compound	symmetry	case	theory	remark	calculated minimum direct band gap [eV]	measured
1T-HfSe2	-	-	HSE06	-	2.244	smallest direct gap = 2.02 eV (1T, reflectivity)
In3AlN4	R3m, No. 160	(0001)-plane biaxial strain: -0.8%	SCAN	-	0.284	-
WSiO4	I41md	-	LDA	doubtful: the gap is so narrow that the bands may be crossed or inverted	0.238	-
rutile SnO2	P42/mnm, No. 136	-	HSE06	-	2.944	band gap = 3.7 eV (n-type)
Y3Si6N11	P4bm, No. 100	-2.25% biaxial strain parallel to (110), zero out-of-plane strain	HSE06@PBE	-	4.624	-
alpha-Li2O	-	external pressure of 12 GPa	HSE06@PBE	-	8.031	-
Al2O3	R-3, No. 148	+2% [0001] uniaxial strain, lateral dimensions fixed	GW (G0W0@PBE)	-	8.421	unstrained Al2O3 (R-3c): band gap = 8.8 eV
CdHgZnSe3	Imm2, No. 44	-	r2SCAN	-	0.518	-